DFT results

monoclinic manganese molybdenum fluoride Mn2MoF7 (space group P2_1) by r2SCAN+U -> incompressibility 48 GPa
Ag2AlSn3Ge3 (space group P63/mmc) by DFT-r2SCAN -> ΔHf 0.27 eV atom⁻¹
rhombohedral V3Tc3MnRu intermetallic (space group R-3m), (01-12)-oriented surface by DFT-r2SCAN -> surface energy σ 3.10 J m⁻²
monoclinic CaBiSiO4Cl (space group P2/c) by r2SCAN+rVV10 -> cell volume per atom 14.9 Å3/atom
orthorhombic bismuth niobium oxide Bi2NbO5 (space group Immm) by r2SCAN+rVV10 -> magnetic moment 0.00 μB/atom
hexagonal iron fluoride FeF3 (space group P6/mmm) by r2SCAN+U, by a search for non-collinear orders -> total magnetization from a noncollinear calculation 0.00 μB per formula unit
trigonal magnesium phosphide Mg3P2 (space group P-3m1) by r2SCAN+rVV10 -> cell volume per atom 19.3 Å3/atom [observed: Mg3P2 (Pn-3m): volume = 20.75 Å³/atom (diffraction)]
tetragonal strontium nickel carbide SrNiC (space group I4/mmm) by DFT-r2SCAN -> ΔHf 0.09 eV atom⁻¹
GeSbAsSe5 (space group C2/m) by r2SCAN+rVV10 -> calculated minimum direct band gap 0.70 eV
hexagonal zinc indium selenide Zn2In2Se5 (space group P6_3/mmc) by r2SCAN+rVV10 -> cell volume per atom 26.4 Å3/atom
Fe3GeH (space group Pm-3m), (221) surface by DFT-r2SCAN -> work function 4.45 eV
CsFeSiO4 (space group Pmc21) by DFT-HSE06 -> ΔHf -2.31 eV atom⁻¹
tetragonal manganese hafnium titanium nitride MnHfTi4N5 (space group P4/nmm) by DFT-PBEsol -> cell volume per atom 9.9 Å3/atom
rhombohedral MnSiO3(0001) (space group R-3) by r2SCAN+U -> surface energy σ 0.86 J m⁻²
tetragonal chromium boride Cr8B (space group P-4m2) by DFT-r2SCAN -> volumetric mass density 6.64 g/cm³, formation energy with respect to competing phases 8 meV atom⁻¹, cohesive energy 3.87 eV atom⁻¹, density of states at the Fermi energy 0.21 per eV per atom
Ba3MoOSe4 (space group C2/m) by DFT-r2SCAN -> ΔHf -2.01 eV atom⁻¹
C5A3 (Ca5Al6O14) by DFT-r2SCAN -> ΔHf -3.31 eV atom⁻¹
tetragonal Sr4Mn2NCl9 (space group I-42m) by r2SCAN+U+rVV10 -> volumetric mass density 3.23 g/cm³, formation energy with respect to competing phases 47 meV atom⁻¹
monoclinic thallium praseodymium manganese telluride TlPr2MnTe5 (space group C2/m) by DFT-r2SCAN -> ΔHf -1.10 eV atom⁻¹
triclinic tin silicide Sn2Si (space group P-1) by DFT-r2SCAN -> magnetic moment 0.00 μB/atom
cubic sodium vanadium manganese hydride Na2VMnH6 (space group Fm-3m) by DFT-r2SCAN -> largest local moment 3.60 μB, saturation magnetisation μ_0M_s 0.00 T, energy of the lowest non-ferromagnetic order relative to the ferromagnetic state -2 meV per magnetic atom
CuGa2Si2N5 (space group P-6m2) by DFT-r2SCAN -> cell volume per atom 11.1 Å3/atom
orthorhombic Ti7Ni4SiB12 (space group Pmmm) by DFT-r2SCAN -> shear modulus 137 GPa, elastic modulus (E) 345 GPa
alpha-B2O3 (space group P3_121) by r2SCAN+rVV10 -> calculated bandgap energy 7.38 eV [observed: band gap = 9.0 eV (α, hexagonal)]
hexagonal BaAl(BO3)F2 (space group P6_3/m) by DFT-r2SCAN -> ΔHf -3.45 eV atom⁻¹
rhombohedral tantalum nickel hydride Ta3NiH4 (space group R3c) by DFT-r2SCAN -> incompressibility 202 GPa
rhombohedral Sc4Fe2NiBe intermetallic (space group R-3m) by DFT-r2SCAN -> volumetric mass density 4.51 g/cm³, formation energy with respect to competing phases 88 meV atom⁻¹, cohesive energy 4.37 eV atom⁻¹, density of states at the Fermi energy 0.61 per eV per atom
triclinic lead iron oxide PbFe2O4 (space group P1) by HSEsol -> ΔHf -1.53 eV atom⁻¹
orthorhombic titanium gallium silicide TiGa3Si2 (space group Pmm2) by DFT-r2SCAN -> cell volume per atom 17.0 Å3/atom
rhombohedral Hf2VAu intermetallic (space group R-3m) by DFT-r2SCAN (remark: the magnetic order is undecided) -> largest local moment 1.90 μB, saturation magnetisation μ_0M_s 0.12 T, modulus of the electron spin polarization P(EF) 8 %
orthorhombic niobium boride Nb7B2 (space group Pmc2_1) by DFT-r2SCAN -> calculated bandgap energy 0.00 eV
Mg2IrO4 (space group Pbam) by DFT-r2SCAN -> cell volume per atom 10.6 Å3/atom